Within HSE06+BSE, BiNO₂F₆ (space group Cmmm) (at 3 GPa) is found to have a binding energy of the lowest Q = 0 exciton of 2.894 eV and an energy of the lowest optically active exciton of 3.029 eV.
Within r²SCAN-L, MgTiIrZn (space group F-43m) is found to have a formation energy from the elements of -0.49 eV per atom.
Ba2FeLi (space group R3m) was studied in DFT (LDA) (remark: doubtful: it includes the strain energy of another functional's geometry), where its formation energy from the elements equals 0.57 eV per atom.
ordered CdS₀.₅Se₀.₅ (space group I4₁/amd) (at 2 GPa) was studied in DFT-PBEsol, where its mean atomic volume equals 20.5 Å^3/atom.
dicalcium stannate (Ca₂SnO₄) (space group Pbam) was studied in DD-r²SCANH, where its theoretical minimum direct band gap equals 5.844 eV. Measurements on it find a band gap of 5.05 eV.
Within HSE03, V₂Al₃Zn₃ (space group C222) is found to have a total magnetic moment per atom of 0.38 μB per atom.
Within revTPSS, Ga2Sb4N3As3 (space group Pmm2) (remark: doubtful: it includes the strain energy of another functional's geometry) is found to have a formation energy from the elements of 0.39 eV per atom.
Sc₄AuAg₃ (space group P4/mmm) was studied in DFT (r2SCAN), where its formation energy from the elements equals -0.44 eV per atom.
Hg₂Zn₃CdSe₆ (space group P1) was studied in PET-OMat-S (machine-learned potential), where its transverse wave speed cT in a polycrystalline solid equals 1.812 km/s and its ΘD (elastic) equals 201.7 K.
Zn₂HfSnO₆ (space group R3) was studied in WC, where its theoretical energy band gap equals 2.37 eV.
Within PET-MAD-S 1.6 (machine-learned potential), famatinite Cu3SbS4 (space group I-42m) is found to have a lowest zone-center optical phonon frequency (negative if imaginary) of 74.39 1/cm.
Within vdW-DF-cx, Zr₂VC₂N (space group P3̄m1) is found to have a DOS near EF (about ±0.2 eV) of 0.236 states/eV per atom.
Ga₃AlAs₂Bi₂ (space group P3m1) was studied in PET-OMat-S (machine-learned potential), where its mean atomic volume equals 28.5 Å^3/atom.
Within hybrid DFT (HSE06), RuPt (space group I4₁/amd) is found to have a DOS near EF (about ±0.2 eV) of 0.734 states/eV per atom and a Fermi-surface average of vF of 5.989 10⁵ m/s.
WMo5Al2 (space group P-4m2) was studied in r²SCAN+D3(BJ)+SOC, where its formation energy from the elements equals -0.23 eV per atom.
Within hybrid DFT (HSE06), VRh2 (space group Cmcm) is found to have a theoretical energy band gap of 0.00 eV.
Within hybrid DFT (HSE06), V₆B₃C (space group Amm2) is found to have a mean atomic volume of 9.4 Å^3/atom.
ordered Al₀.₇₅In₀.₂₅Se₂ (space group Cm) was studied in r²SCAN+D3(BJ), where its calculated density equals 4.925 g/cm3, its average nearest-neighbour interatomic distance equals 2.467 Å, its cell parameter a equals 22.25 Å, its lattice parameter b equals 3.721 Å, its cell parameter along the c axis equals 6.827 Å and its ∠(a, c) of the conventional cell equals 99.09 °.
Within DFT (r2SCAN), beryllium peroxide (BeO₂) (space group Pa3̄) (biaxially strained by +1% in the (001) plane) is found to have a theoretical minimum direct band gap of 5.048 eV.
Within HSE12, Na₂HgGeSSe₃ (space group Cm) is found to have a theoretical energy band gap of 1.72 eV.
Within SevenNet-0+D3(BJ) (machine-learned potential), La₄Te₃SeCl₄ (space group Fmm2) is found to have a highest Gamma-point phonon wavenumber of the calculated cell of 191.9 1/cm.
Within SCAN, ordered Ti₃Te₀.₅Se₁.₅ (space group Amm2) is found to have a DOS near EF (about ±0.2 eV) of 0.455 states/eV per atom.
Within hybrid DFT (HSE06), sodium monouranate (Na₂UO₄) (space group I4/mmm) is found to have a mean atomic volume of 15.6 Å^3/atom. Measurements on Na2UO4 (Pccn) find a volume of 14.49 Å³/atom (diffraction).
Within DFT (r2SCAN), MgCaO₂ (space group Pmmn) is found to have a formation energy from the elements of -3.04 eV per atom.